Crystal & Symmetry & Theory & Remark & Result & experiment \\
\hline
hexagonal CaS & P6$_{3}$/mmc & DFT (r2SCAN) & - & incompressibility 60 GPa & CaS (oldhamite, Fm-3m): bulk modulus 56.7 GPa (XRD under pressure) \\
orthorhombic Ba$_{2}$CuF$_{6}$ & Cmce & DFT (r2SCAN) & - & magnitude of the Cu quadrupole coupling constant 88.6 MHz; highest ν$_{NQR}$(Cu) 44.4 MHz & - \\
monoclinic Ca$_{2}$PdSnO$_{6}$ & P2$_{1}$/c & DFT (r2SCAN) & - & single-crystal elastic constant C44 86.8 GPa; single-crystal elastic constant C55 64.8 GPa; single-crystal elastic constant C66 93.7 GPa; single-crystal elastic constant C15 -4.7 GPa; single-crystal elastic constant C25 -2.0 GPa; single-crystal elastic constant C35 9.6 GPa & - \\
monoclinic TlNdBr$_{4}$ & C2/c & hybrid DFT (HSE06) & 4f levels left out & theoretical VBM–CBM gap 4.46 eV & - \\
hexagonal TbHSe & P$\bar{6}$m2 & DFT (r2SCAN) & - & average Bader volume per Tb atom 15.5 Å3; average Bader volume per H atom 7.5 Å3; average Bader volume per Se atom 27.3 Å3 & - \\
orthorhombic RbLaCdSe$_{3}$ & Cmcm & r²SCAN+rVV10 shifted to the HSE06 gap & - & refractive index n$_{a}$ at 589 nm 2.49; RI at 589 nm (along b) 2.36; refractive index n in the crystallographic c direction at λ = 589 nm 2.48 & - \\
Ca2YSn9 & P4/mmm & DFT (r2SCAN) & - & σ$_{abs}$/V for a small spherical nanoparticle in water at λ = 400–700 nm 10 μm²/μm³; σ$_{abs}$/V for a small spherical nanoparticle in water at λ = 700–1350 nm 1.9 μm²/μm³ & - \\
orthorhombic La$_{4}$PdPt$_{3}$ & Pmm2 & DFT (r2SCAN) & metallic, and in good metals electrons carry most of the heat & B/G ratio 4.01; longitudinal wave velocity 3.32 km/s; transverse sound velocity 1.43 km/s; mean sound velocity v$_{m}$ 1.62 km/s; Θ$_{D}$ 164 K; κ$_{min}$ 0.40 W m-1 K-1 & - \\
tetragonal VGe$_{2}$ & I4/mmm & DFT (r2SCAN) & - & σ$_{abs}$/V for a small spherical nanoparticle in water at λ = 400–700 nm 8.1 μm²/μm³; σ$_{abs}$/V for a small spherical nanoparticle in water at λ = 700–1350 nm 4.2 μm²/μm³ & - \\
tetragonal K$_{3}$Re$_{2}$OBr$_{10}$ & I422 & r²SCAN+rVV10 & - & electron band mass 12.00 m0 & - \\
monoclinic HgZrF$_{5}$ & P2$_{1}$/c & DFT (r2SCAN) & - & nearest-neighbour bond length d(Zr–F) 2.00 Å; nearest-neighbour bond length d(Hg–F) 2.16 Å & - \\
MgPd6Sb2 & P-62m & DFT (r2SCAN) & - & ε″ (interband, 0.5 eV) 45; ε″ (interband, 0.75 eV) 49; ε″ (interband, 1 eV) 31; ε″ (interband, 1.25 eV) 33; ε″ (interband, 1.5 eV) 34; ε″ (interband, 2 eV) 17 & - \\
2H-NbSe2 & P63/mmc & r²SCAN+rVV10 & - & V$_{zz}$ at the Nb nucleus -7.68 ×10²¹ V/m²; asymmetry parameter of the electric field gradient at Nb 0.00; magnitude of the Nb quadrupole coupling constant 59.4 MHz; highest ν$_{NQR}$(Nb) 9.91 MHz; V$_{zz}$ at the Se nucleus -5.92 ×10²¹ V/m²; asymmetry parameter of the electric field gradient at Se 0.00 & quadrupole coupling 62 MHz (for Nb, roughly, for ⁹³Nb, above the charge-density-wave transition, by nuclear magnetic resonance) \\
orthorhombic Fe$_{2}$ScO$_{2}$(BO$_{3}$) & Pbam & r²SCAN+U & - & incompressibility 162 GPa & - \\
Ba2Mn2PuN6 & R-3m, No. 166 & DFT (r2SCAN) & - & theoretical band gap in the presence of spin-orbit coupling 0.00 eV & - \\
C3H5CdNO2S & P212121, No. 19 & r²SCAN+rVV10 & - & incompressibility 36 GPa & - \\